Calculated properties

Within GGA-PBEsol, Ta<sub>2</sub>SrSb<sub>2</sub>O<sub>9</sub> in Fmm2 is found to have a bulk modulus K of 87 GPa. Within r²SCAN, a HfLa/amorphous Al<sub>2</sub>O<sub>3</sub> gate stack (remark: a learned potential made the glass) is found to have a Φ<sub>m</sub>,vac (separated metal slab) of 2.69 eV and a work per unit area to separate the interface without relaxation of 2.83 J/m2. Within r²SCAN+rVV10, a film of As<sub>2</sub>Te<sub>3</sub>(001) on CaMg<sub>2</sub>As<sub>2</sub>(0001) is found to have a work of separation (WoS) of 0.515 J/m2, a minimum distance across the interface d<sub>min</sub> of 2.58 Å and an interfacial dipole shift of 0.659 eV. Within r²SCAN+rVV10, a film of AgInSe<sub>2</sub>(101) on GeSb<sub>2</sub>Te<sub>4</sub>(0001) is found to have a work of separation (WoS) of 0.251 J/m2, a minimum distance across the interface d<sub>min</sub> of 2.99 Å and an interfacial dipole shift of 0.300 eV. Within r²SCAN+rVV10 with HSE06 band edges, a NaBr(100)/PbSe(100) heterostructure is found to have an E<sub>v</sub>(NaBr) - E<sub>v</sub>(PbSe) of -2.79 eV and an E<sub>c</sub>(NaBr) - E<sub>c</sub>(PbSe) of 2.24 eV. MoTeS on BiOBr was studied in r²SCAN+rVV10 with HSE06 band edges (remark: this method failed a lab check: barrier for holes), where its E<sub>v</sub>(BiOBr) - E<sub>v</sub>(MoTeS) equals -1.68 eV. Within r²SCAN with HSE06 band edges, the Tb/BP(001) metal-semiconductor junction (remark: this method failed a lab check: a barrier's change between two contacts on one III–V crystal; this method failed a lab check: a barrier's change between two nitrides or other such compounds on Si or Ge; 4f levels left out) is found to have an n-type barrier height of 1.04 eV and a p-type barrier height of 0.908 eV. I4/mmm CaO2(001) on I41/a CaWO4(001) was studied in r²SCAN+rVV10 with HSE06 band edges, where its E<sub>v</sub>(CaO<sub>2</sub>) - E<sub>v</sub>(CaWO<sub>4</sub>) equals 2.25 eV and its E<sub>c</sub>(CaO<sub>2</sub>) - E<sub>c</sub>(CaWO<sub>4</sub>) equals 1.78 eV. a film of bcc W(100) on OsAl<sub>2</sub>(001) was studied in r²SCAN+rVV10, where its minimum distance across the interface d<sub>min</sub> equals 2.75 Å and its interfacial dipole shift equals 0.566 eV. Pd(111) on scheelite-type BaWO<sub>4</sub>(001) was studied in r²SCAN+rVV10, where its equilibrium interface separation d<sub>eq</sub> equals 2.27 Å. the junction between NaTaO<sub>3</sub> and AgTa<sub>0.5</sub>Nb<sub>0.5</sub>O<sub>3</sub>, pseudomorphic on SrTiO<sub>3</sub>(001) was studied in a dielectric-dependent hybrid with spin–orbit coupling (remark: this method failed a lab check: barrier for electrons), where its E<sub>c</sub>(AgTa<sub>0.5</sub>Nb<sub>0.5</sub>O<sub>3</sub>) - E<sub>c</sub>(NaTaO<sub>3</sub>) equals -0.707 eV. a film of ScPt(110) on Tm<sub>2</sub>O<sub>2</sub>S(0001) was studied in r²SCAN+rVV10, where its minimum distance across the interface d<sub>min</sub> equals 2.08 Å and its interfacial dipole shift equals 0.696 eV. a film of BaS(100) on CdP<sub>2</sub>(010) was studied in r²SCAN+rVV10, where its work of separation (WoS) equals 0.570 J/m2, its minimum distance across the interface d<sub>min</sub> equals 2.50 Å and its interfacial dipole shift equals -1.05 eV. Within r²SCAN+rVV10 with HSE06 band edges, a ScAlN<sub>2</sub>(010) [wurtzite (10-10)]/HfSe<sub>2</sub>(0001) heterostructure is found to have an E<sub>v</sub>(ScAlN<sub>2</sub>) - E<sub>v</sub>(HfSe<sub>2</sub>) of -0.197 eV and an E<sub>c</sub>(ScAlN<sub>2</sub>) - E<sub>c</sub>(HfSe<sub>2</sub>) of 3.01 eV. Experimentally, ScPO4 (I41/amd) has a volume of 10.43 Å³/atom (diffraction). zircon-type ScPO<sub>4</sub> in I4<sub>1</sub>/amd was studied in r²SCAN, where its atomic volume equals 10.5 Å^3/atom. a film of Al(110) on CaP(10-10) was studied in r²SCAN+rVV10, where its minimum distance across the interface d<sub>min</sub> equals 2.42 Å and its interfacial dipole shift equals 1.48 eV. Within r²SCAN+rVV10, P-3m1 Ta2C(10-10) on Pnma LaYO3(110) is found to have a minimum distance across the interface d<sub>min</sub> of 1.97 Å and an interfacial dipole shift of 2.82 eV. a film of LaOBr(001) on CaS(100), lattice match 2 was studied in r²SCAN+rVV10, where its work of separation (WoS) equals 0.224 J/m2, its minimum distance across the interface d<sub>min</sub> equals 3.34 Å and its interfacial dipole shift equals 0.0481 eV. a film of Ti<sub>8</sub>C<sub>5</sub>(01-12) on InP(110) was studied in r²SCAN+rVV10 (remark: this method failed a lab check: work of separation), where its work of separation (WoS) equals 2.37 J/m2. Within r²SCAN+rVV10 with HSE06 band edges, BaMg<sub>2</sub>As<sub>2</sub>(0001) with a Zr(0001) overlayer (remark: this method failed a lab check: a barrier's change between two metals on one substrate) is found to have an n-type barrier height of 0.0678 eV and a p-type barrier height of 1.51 eV. Pnma PtSi(100) on I4/mmm Ba2ZrS4(001), fit 2 was studied in r²SCAN+rVV10 with HSE06 band edges (remark: this method failed a lab check: a barrier's change between two metals on one substrate), where its n-type barrier height equals -0.510 eV and its p-type barrier height equals 1.87 eV. Zr on Ga2AsP(001) was studied in r²SCAN, where its interfacial energy equals -1.90 J/m2. a film of BaBr<sub>2</sub>(100) on SnO<sub>2</sub>(100) was studied in r²SCAN+rVV10, where its work of separation (WoS) equals 0.775 J/m2, its minimum distance across the interface d<sub>min</sub> equals 2.68 Å and its interfacial dipole shift equals -0.0461 eV. Ru on InGaAs2(110) was studied in r²SCAN with HSE06 band edges (remark: this method failed a lab check: a barrier's change between two contacts on one III–V crystal; this method failed a lab check: a barrier's change between two nitrides or other such compounds on Si or Ge), where its n-type barrier height equals -0.437 eV and its p-type barrier height equals 0.956 eV. Fm-3m LiF(100) on P4/nmm LaOF(001) was studied in r²SCAN+rVV10, where its work of separation (WoS) equals 0.537 J/m2, its minimum distance across the interface d<sub>min</sub> equals 1.87 Å and its interfacial dipole shift equals -1.08 eV. Within HSE06 with spin–orbit coupling, In0.0625Al0.9375N/Al0.0625Ga0.9375N on Al0.0625Ga0.9375N(0001) (remark: this method failed a lab check: barrier for holes) is found to have an E<sub>v</sub>(In<sub>0.0625</sub>Al<sub>0.9375</sub>N) - E<sub>v</sub>(Al<sub>0.0625</sub>Ga<sub>0.9375</sub>N) of -0.496 eV. Within r²SCAN+rVV10, a film of YB<sub>4</sub>(100) on Zr<sub>5</sub>Ge<sub>3</sub>(0001) is found to have a work of separation (WoS) of 4.00 J/m2, a minimum distance across the interface d<sub>min</sub> of 2.43 Å and a work function difference (YB<sub>4</sub> minus Zr<sub>5</sub>Ge<sub>3</sub>) of 0.817 eV. a film of SrMg<sub>2</sub>Bi<sub>2</sub>(0001) on AgAlSe<sub>2</sub>(110) was studied in r²SCAN+rVV10, where its work of separation (WoS) equals 0.725 J/m2, its minimum distance across the interface d<sub>min</sub> equals 2.52 Å and its interfacial dipole shift equals -1.06 eV. a film of Pd<sub>20</sub>Te<sub>7</sub>(11-20) on bcc W(110) was studied in r²SCAN+rVV10, where its work of separation (WoS) equals 3.91 J/m2, its minimum distance across the interface d<sub>min</sub> equals 2.60 Å and its work function difference (Pd<sub>20</sub>Te<sub>7</sub> minus W) equals -0.104 eV. a film of HfC(100) on NdAlO<sub>3</sub>(01-12) was studied in r²SCAN+rVV10, where its minimum distance across the interface d<sub>min</sub> equals 2.05 Å. Within r²SCAN+rVV10 with HSE06 band edges, antimonene monolayer on a Mg(0001) electrode (remark: this method failed a lab check: a barrier's change between two contacts, against spectra) is found to have an n-type barrier height of 0.684 eV and a p-type barrier height of 0.785 eV. a film of ThIr<sub>5</sub>(10-10) on bcc W(100), lattice match 4 was studied in r²SCAN+rVV10, where its work of separation (WoS) equals 5.91 J/m2, its minimum distance across the interface d<sub>min</sub> equals 2.50 Å and its work function difference (ThIr<sub>5</sub> minus W) equals 1.25 eV.